Simulation summary

At the M06-SX level, In2AlPAs2 (Cm, no. 8) shows a calculated smallest direct gap of 1.638 eV and a hole mass (harmonic mean over directions) of 0.203 m_e.
At the rVV10 level, alpha-nitrogen (N) (external pressure of 3 GPa) shows a calculated smallest direct gap of 6.629 eV. Experimentally, N2 (Pa-3) has an optical gap of 8.5 eV (film, 6 K, VUV absorption).
At the M05 level, the beryllium zinc telluride BeZnTe2 (P3m1, no. 156) shows a calculated smallest direct gap of 3.544 eV.
According to r²SCAN+D3(BJ), CsBiSeTe (R3m, no. 160) has a calculated smallest direct gap of 1.707 eV.
At the DFT-HSE06 level, the strontium bismuth tin oxide SrBi2SnO6 (R3, no. 146) (external pressure of 4 GPa) shows a calculated smallest direct gap of 4.107 eV.
At the GFN1-xTB (tight binding) level, AlB3P2As2 (P3m1, no. 156) (biaxial ε∥ = +2%, (0001) plane) (remark: doubtful: the gap is so narrow that the bands may be crossed or inverted) shows a calculated smallest direct gap of 0.041 eV.
According to DFT-HSE06, Cu2Sc2STe3 (C2, no. 5) (biaxial ε∥ = +1%, (100) plane) has a calculated smallest direct gap of 1.133 eV, an energy relative to the unstrained cell of 1.305 meV/atom and a mean in-plane stress, positive in tension of 0.869 GPa.
At the B1WC level, Al2PBi (I-42d, no. 122) shows a calculated smallest direct gap of 1.575 eV.